DFT results

Gd8RuTa7O32 [C2]
functional: r²SCAN
density: 8.60 g/cm3
decomposition energy (negative if stable): 7 meV/atom
energy of cohesion: 7.20 eV/atom

CdAs2O6 [P-31m]
functional: r²SCAN+rVV10, averaged at 300 K
mean hole effective mass m$_{h}$*: 1.68 m_e

Bi1 Na1 S2 [P4$_{1}$2$_{1}$2, tetragonal]
functional: HSE06 with spin-orbit coupling
calculated energy band gap: 1.12 eV
expt.: Bi1 Na1 S2 (alloy, Fm-3m): band gap = 1.4 eV (nanostructure, optical absorption)

B4 Ir1 Nb3 [Pmmm, orthorhombic]
functional: r²SCAN
rigidity modulus: 148 GPa
E-modulus: 379 GPa

N18 Ta35 W1 [P1, triclinic], (10-1)-oriented surface
functional: r²SCAN
surface energy γ: 2.67 J/m2

Ba10La2Cu3O6N6 [C2/m]
functional: r²SCAN
bulk elastic modulus: 75 GPa

Cs1 F1 O5 Ta2 [Pna2$_{1}$, orthorhombic]
functional: r²SCAN
net magnetic moment μ: 0.00 μB/atom

Hg3 O12 Sr1 Ti4 [Im-3, cubic]
functional: r²SCAN
formation enthalpy: -2.44 eV/atom